Crystal & Space group & System & Method & Remark & top zone-centre optical mode [cm^-1] & observed \\
\hline
ordered In$_{0.5}$Ga$_{0.5}$Te & - & isolated sheet & PBE+D3 & without LO-TO splitting & 242 & - \\
tetragonal BaTiO$_{3}$ & - & (001) in-plane biaxial strain of +1% & DFT (PBE) & without LO-TO splitting & 552 & unstrained BaTiO3 (P4mm): highest zone-centre phonon 519 cm⁻¹ (polycrystal, Raman) \\
wurtzite GaN & P63mc & -1% uniaxial strain along [1-100] & DFT (PBEsol) & without LO-TO splitting & 680 & unstrained GaN (P63mc): highest zone-centre phonon 692 cm⁻¹ (300 K, inelastic x-ray scattering) \\
In$_{2}$AlP$_{2}$As & No. 156 & - & SevenNet-0 (machine-learned potential) & without LO-TO splitting & 384 & - \\